Calculated properties

| formula | space group | functional | bulk modulus [GPa] | measured |
|---|---|---|---|---|
| Ta3C | C2/m | r²SCAN | 237 | - |
| BiCu2Sc5 | #123 | r²SCAN | 71 | - |
| Be6ZnMgO8 | #119 | r²SCAN | 197 | - |
| calcium nitride hydride | #227 | r²SCAN | 59 | - |
| ZnSbP | #76 | r²SCAN | 56 | - |
| Ti5Si4 | Pnma | r²SCAN | 150 | - |
| pyrite-type zinc disulfide | - | r²SCAN | 81 | - |
| SiN2 | #205 | r²SCAN | 351 | bulk modulus = 354 GPa |
| Ga2Ta5N | #139 | r²SCAN | 204 | - |
| TiVO3 | R-3 | r²SCAN | 205 | - |
| CsBaZnBO4H4F4 | #82 | r²SCAN | 37 | - |
| Hg2Sc6N | #225 | GGA-PBEsol | 90 | - |
| ZnIrHf2 | #225 | r²SCAN | 168 | - |
| Al2Co7Fe11 | #123 | r²SCAN | 193 | - |
| BeHf3Sc3Ge2 | #189 | GGA-PBEsol | 99 | - |
| Rh2CoFe4Mn | #99 | r²SCAN | 187 | - |
| NiTa4P | #66 | r²SCAN | 243 | - |
| cubic hafnia | #225 | r²SCAN | 271 | HfO2 (PbCl2 type, Pnma): bulk modulus = 340 GPa |
| ZnSiTeO6 | #149 | r²SCAN | 165 | - |
| alpha-tantalum hemicarbide | #164 | r²SCAN | 273 | - |
| Mo2Ti3Sc5B14C3 | #156 | r²SCAN | 233 | - |
| InKO2 | #166 | r2SCAN+rVV10 | 105 | - |
| Be2HfF8 | P-4n2 | r²SCAN | 51 | - |
| ThHf6ZrO16 | P-42m | r²SCAN | 180 | - |